With DD-r²SCANH, we obtain for a neutral vacant sulfur site (next to 3 Cd and 1 Mg) in ordered Mg0.5Cd0.5S0.75Te0.25 [R3m] (supercell size: 32 atoms) a computed widest DOS gap near the Fermi level E_F of 1.847 eV and a computed energy gap between occupied and unoccupied states of 1.847 eV.
With GW (G0W0@r²SCAN), we obtain for neutral antisite aluminum on the indium sublattice (site 2 of 2) in AlIn6Sb7 [R3] (supercell size: 42 atoms) a computed widest DOS gap near the Fermi level E_F of 0.555 eV and a computed energy gap between occupied and unoccupied states of 0.555 eV.
Calculations on Pb4SSe4Sn [R3m] with DFT-HSE06 yield a computed widest DOS gap near the Fermi level E_F of 0.531 eV and a computed energy gap between occupied and unoccupied states of 0.531 eV.
With HISS, we obtain for a bismuth-for-antimony substitution (site 3 of 3) in ordered AlP0.25As0.375Sb0.375 [Cm] (1 of 6 replaced) a computed widest DOS gap near the Fermi level E_F of 1.556 eV and a computed energy gap between occupied and unoccupied states of 1.556 eV.
With DFT-HSE06, we obtain for AgAs2In3S2 [P-4m2] a computed widest DOS gap near the Fermi level E_F of 0.659 eV and a computed energy gap between occupied and unoccupied states of 0.659 eV.
Calculations on BCu2InSe4 [I-4] with r²SCAN+D3(BJ)-ATM yield a computed widest DOS gap near the Fermi level E_F of 1.014 eV and a computed energy gap between occupied and unoccupied states of 1.014 eV.
With DD-RSH-CAM, we obtain for neutral antisite aluminum on the gallium sublattice in ordered In0.125Ga0.25Al0.625N [C222] (supercell size: 32 atoms) a computed widest DOS gap near the Fermi level E_F of 4.361 eV and a computed energy gap between occupied and unoccupied states of 4.361 eV.
With DFT-HSE06, we obtain for a silver-for-cadmium substitution in CdInSSb [R3m] (1 of 7 replaced) a computed widest DOS gap near the Fermi level E_F of 0.281 eV and a computed energy gap between occupied and unoccupied states of 0.000 eV.
Calculations on a nitrogen-for-oxygen substitution (next to 2 Hf and 1 Ti) in ordered Hf0.5Ti0.5O2 [P-421m] (1 of 16 replaced) with DFT-r2SCAN yield a computed widest DOS gap near the Fermi level E_F of 1.402 eV and a computed energy gap between occupied and unoccupied states of 1.179 eV. In the lab, Hf0.5Ti0.5O2 (orthorhombic, Pbcn) shows an optical gap of 3.42 eV (film, annealed, indirect allowed transition, XPS Hf:Ti 0.38:0.62, optical absorption).
Calculations on NbO5V [C2/m] with DD-r²SCANH yield a computed widest DOS gap near the Fermi level E_F of 4.774 eV and a computed energy gap between occupied and unoccupied states of 4.774 eV.
Calculations on Sn substituting for Ga (site 5 of 7) in Ga7AlSb8 [Cm] (1 in 21) with DFT-HSE06 yield a computed widest DOS gap near the Fermi level E_F of 0.541 eV and a computed energy gap between occupied and unoccupied states of 0.000 eV.
With DFT-PBEsol, we obtain for the neutral fluorine interstitial in Ba3Bi2Na3P [P31m] (supercell size: 27 atoms) a computed widest DOS gap near the Fermi level E_F of 0.467 eV and a computed energy gap between occupied and unoccupied states of 0.000 eV.
With DFT-HSE06, we obtain for neutral antisite sulfur on the gold sublattice (site 1 of 2) in Au4S3Tl2 [Pmmn] (supercell size: 36 atoms) a computed widest DOS gap near the Fermi level E_F of 1.028 eV, a computed energy gap between occupied and unoccupied states of 0.631 eV, a total spin moment m_s of the cell of 1 μB and a highest spin magnetic moment among all atomic sites of 0.270 μB. Experimentally, undoped Au4S3Tl2 (phase not stated) has a band gap of 1.63 eV (direct).
With DFT-PBEsol, we obtain for chalcopyrite magnesium silicon arsenide [I-42d] a computed widest DOS gap near the Fermi level E_F of 1.067 eV and a computed energy gap between occupied and unoccupied states of 1.067 eV. Measurements on it find an optical gap of 1.83 eV (at an unstated temperature).
Calculations on HfO2 [P42/nmc] with rSCAN yield a computed widest DOS gap near the Fermi level E_F of 5.212 eV and a computed energy gap between occupied and unoccupied states of 5.212 eV. Experiment gives HfO2 (monoclinic, P21/c) a band gap of 5.7 eV.
With DD-r²SCANH, we obtain for Sr2TeI2 [P-3m1] a computed widest DOS gap near the Fermi level E_F of 4.546 eV and a computed energy gap between occupied and unoccupied states of 4.546 eV.